Task: estimate the TM result for neutral magnesium on the indium site (Mg_In) (site 1 of 2) in monoclinic Mg3In2SnO8 (magnesium indium tin oxide) in Cm (28-atom cell).
Answer: calculated maximum bandgap in the neighbourhood of the Fermi energy 1.690 eV and calculated energy of the lowest unoccupied state relative to the highest occupied state 0.000 eV

Task: estimate the DFT (PBEsol) result for cubic Be3ZnSe4 (beryllium zinc selenide) in P-43m.
Answer: calculated maximum bandgap in the neighbourhood of the Fermi energy 2.559 eV and calculated energy of the lowest unoccupied state relative to the highest occupied state 2.559 eV

Q: What does AK13 give for a neutral Ga-on-Al antisite in GaAl4Sb5 in I-4 (30-atom cell)?
A: The calculated maximum bandgap in the neighbourhood of the Fermi energy is 1.787 eV and the calculated energy of the lowest unoccupied state relative to the highest occupied state is 1.787 eV.
Experiment gives Al0.8Ga0.2Sb (alloy, F-43m) a band gap of 1.49 eV (300 K, cast ingot, p-type 8.6e17 to 2.8e18 cm-3, optical).

Q: What does hybrid DFT (HSE06) give for As substituting for S (next to 3 Ag, 2 Ba and 1 Bi) in Ba2Ag5BiS6 in C2/m (8.33% As)?
A: The calculated maximum bandgap in the neighbourhood of the Fermi energy is 1.657 eV and the calculated energy of the lowest unoccupied state relative to the highest occupied state is 0.000 eV.

Q: What does RS-DDH give for zinc on the nickel site (Zn_Ni) in CdI2-type NiO2 (16.7% Zn) (remark: doubtful)?
A: The calculated maximum bandgap in the neighbourhood of the Fermi energy is 0.787 eV.

Q: What does BLYP give for germanium on the phosphorus site (Ge_P) (site 3 of 6) in triclinic In5Al2NP6 in P1 (1 in 12)?
A: The calculated maximum bandgap in the neighbourhood of the Fermi energy is 0.212 eV and the calculated energy of the lowest unoccupied state relative to the highest occupied state is 0.000 eV.

Q: What does r2SCAN0 give for γ-TeO2?
A: The calculated maximum bandgap in the neighbourhood of the Fermi energy is 5.205 eV and the calculated energy of the lowest unoccupied state relative to the highest occupied state is 5.205 eV.
When TeO2 (P41212) is measured, the optical gap is 3.5 eV.

Q: What does DFT (r2SCAN) give for CrBO4 in I-4?
A: The calculated maximum bandgap in the neighbourhood of the Fermi energy is 1.297 eV and the calculated energy of the lowest unoccupied state relative to the highest occupied state is 0.436 eV.

Task: estimate the DFT (PBEsol) result for antimony on the zinc site (Sb_Zn) (next to 4 Te) in monoclinic Zn5STe4 in Cm (1 in 25) (remark: doubtful).
Answer: calculated maximum bandgap in the neighbourhood of the Fermi energy 0.657 eV

Task: estimate the MS-B86bl result for boron on the germanium site (B_Ge) in spinel Mg2GeO4 (1 in 8).
Answer: calculated maximum bandgap in the neighbourhood of the Fermi energy 3.400 eV and calculated energy of the lowest unoccupied state relative to the highest occupied state 0.000 eV
In the lab, Mg2GeO4 (spinel, Fd-3m) shows an optical gap of 5.1 eV (film, spectroscopic ellipsometry).

Q: What does DFT (LDA) give for monoclinic Pb7S3SeTe3 in Cm?
A: The calculated maximum bandgap in the neighbourhood of the Fermi energy is 0.312 eV and the calculated energy of the lowest unoccupied state relative to the highest occupied state is 0.312 eV.

Task: estimate the DFT (PBEsol) result for monoclinic Pb3Sn3Se2Te4 in Cm.
Answer: calculated maximum bandgap in the neighbourhood of the Fermi energy 0.282 eV and calculated energy of the lowest unoccupied state relative to the highest occupied state 0.282 eV

Q: What does DFT (r2SCAN) give for Te substituting for Se (5-fold site) in CaY2Se4 in P2/m (1 in 16)?
A: The calculated maximum bandgap in the neighbourhood of the Fermi energy is 1.532 eV and the calculated energy of the lowest unoccupied state relative to the highest occupied state is 1.532 eV.

Task: estimate the hybrid DFT (HSE06) result for lead on the silicon site (Pb_Si) in HP3-SiS2 (25% Pb).
Answer: calculated maximum bandgap in the neighbourhood of the Fermi energy 2.493 eV and calculated energy of the lowest unoccupied state relative to the highest occupied state 2.493 eV

Task: estimate the hybrid DFT (HSE06) result for tungsten on the antimony site (W_Sb) in rhombohedral Ca2BiSbO6 in R-3 (1 in 4).
Answer: calculated maximum bandgap in the neighbourhood of the Fermi energy 1.981 eV, calculated energy of the lowest unoccupied state relative to the highest occupied state 0.872 eV, net spin magnetisation per cell 1 μ_B and highest spin moment of any atom 0.486 μ_B

Q: What does hybrid DFT (HSE06) give for monoclinic BaRuO4F in C2/m (remark: doubtful: the run may have ended in a false, metastable or unconverged electronic or spin state)?
A: The calculated maximum bandgap in the neighbourhood of the Fermi energy is 2.541 eV and the calculated energy of the lowest unoccupied state relative to the highest occupied state is 0.099 eV.

Q: What does hybrid DFT (HSE06) give for monoclinic Cd2ZnS2Se in Cm?
A: The calculated maximum bandgap in the neighbourhood of the Fermi energy is 1.885 eV and the calculated energy of the lowest unoccupied state relative to the highest occupied state is 1.885 eV.

Q: What does hybrid DFT (HSE06) give for Sb substituting for Pb (site 1 of 2) in KNaPb2Br6 in R3 (1 in 6)?
A: The calculated maximum bandgap in the neighbourhood of the Fermi energy is 2.175 eV, the calculated energy of the lowest unoccupied state relative to the highest occupied state is 0.000 eV, the net spin magnetisation per cell is 1 μ_B and the highest spin moment of any atom is 0.508 μ_B.

Q: What does ωB97X give for Fe substituting for Rh (site 2 of 2) in RhSi3As2 in P1 (1 in 6)?
A: The calculated maximum bandgap in the neighbourhood of the Fermi energy is 5.270 eV, the calculated energy of the lowest unoccupied state relative to the highest occupied state is 5.270 eV, the net spin magnetisation per cell is 1 μ_B and the highest spin moment of any atom is 1.480 μ_B.

Q: What does hybrid DFT (HSE06) give for O substituting for F in AuAgF6 in P312 (1 in 18)?
A: The calculated maximum bandgap in the neighbourhood of the Fermi energy is 2.102 eV, the calculated energy of the lowest unoccupied state relative to the highest occupied state is 2.102 eV, the net spin magnetisation per cell is 1 μ_B and the highest spin moment of any atom is 0.674 μ_B.

Q: What does HSEsol give for a neutral native ruthenium interstitial (Ru_i) in rhombohedral K4RuN6O12 in R-3 (46-atom cell)?
A: The calculated maximum bandgap in the neighbourhood of the Fermi energy is 2.233 eV and the calculated energy of the lowest unoccupied state relative to the highest occupied state is 2.233 eV.

Task: estimate the DFT (r2SCAN) result for scandium on the gadolinium site (Sc_Gd) (site 1 of 3) in monoclinic Gd2O3 in C2/m (16.7% Sc).
Answer: calculated maximum bandgap in the neighbourhood of the Fermi energy 3.966 eV and calculated energy of the lowest unoccupied state relative to the highest occupied state 3.966 eV
In experiments on Gd2O3 (C2/m), the optical gap is 5.1 eV (roughly, at an unstated temperature, by electron energy-loss spectroscopy, on a thinned polycrystal).

Q: What does hybrid DFT (HSE06) give for neutral nitrogen on the carbon site (N_C) in a sheet of CoC4N2H4Cl2 (26-atom cell) (remark: doubtful)?
A: The calculated maximum bandgap in the neighbourhood of the Fermi energy is 1.932 eV and the calculated energy of the lowest unoccupied state relative to the highest occupied state is 1.932 eV.

Q: What does hybrid DFT (HSE06) give for strontium on the scandium site (Sr_Sc) in tetragonal Ba2Sc2O5 (barium scandium oxide) in P4/mmm (1 in 8)?
A: The calculated maximum bandgap in the neighbourhood of the Fermi energy is 2.565 eV, the calculated energy of the lowest unoccupied state relative to the highest occupied state is 0.575 eV, the net spin magnetisation per cell is 1 μ_B and the highest spin moment of any atom is 0.206 μ_B.

Q: What does hybrid DFT (HSE06) give for zinc on the silver site (Zn_Ag) (site 2 of 2) in tetragonal Ag2SbAlTe4 in I-4 (1 in 10)?
A: The calculated maximum bandgap in the neighbourhood of the Fermi energy is 0.827 eV and the highest spin moment of any atom is 0.066 μ_B.

Q: What does HISS give for tetragonal NiTaO4 (nickel tantalum oxide) in I4_1md?
A: The calculated maximum bandgap in the neighbourhood of the Fermi energy is 2.476 eV, the calculated energy of the lowest unoccupied state relative to the highest occupied state is 2.476 eV and the highest spin moment of any atom is 1.097 μ_B.

Task: estimate the hybrid DFT (HSE06) result for silicon on the aluminum site (Si_Al) (site 2 of 2) in monoclinic MgAl4O7 (magnesium aluminum oxide) in C2/c (1 in 16).
Answer: calculated maximum bandgap in the neighbourhood of the Fermi energy 5.804 eV and calculated energy of the lowest unoccupied state relative to the highest occupied state 0.000 eV

Task: estimate the DFT (PBEsol) result for a neutral yttrium vacancy defect (Vac_Y) in a sheet of YHBrI (36-atom cell).
Answer: calculated maximum bandgap in the neighbourhood of the Fermi energy 2.345 eV and calculated energy of the lowest unoccupied state relative to the highest occupied state 0.205 eV

Q: What does hybrid DFT (HSE06) give for Ni substituting for Ti in half-Heusler TiPtGe in F-43m (1 in 8) (remark: doubtful)?
A: The calculated maximum bandgap in the neighbourhood of the Fermi energy is 0.392 eV.

Q: What does DFT (r2SCAN) give for zinc on the gold site (Zn_Au) in tetragonal NaAuC2 (sodium gold carbide) in P4/mmm (1 in 16)?
A: The calculated maximum bandgap in the neighbourhood of the Fermi energy is 1.220 eV and the calculated energy of the lowest unoccupied state relative to the highest occupied state is 0.000 eV.

Task: estimate the TASK result for S substituting for O in FrHO in Cmc21 (25% S).
Answer: calculated maximum bandgap in the neighbourhood of the Fermi energy 3.992 eV and calculated energy of the lowest unoccupied state relative to the highest occupied state 3.992 eV

Task: estimate the hybrid DFT (HSE06) result for rhombohedral KIO3 in R3c.
Answer: calculated maximum bandgap in the neighbourhood of the Fermi energy 4.300 eV and calculated energy of the lowest unoccupied state relative to the highest occupied state 4.300 eV
When KIO3 (P1) is measured, the optical gap is 4.02 eV (single crystal, 298 K, optical absorption edge).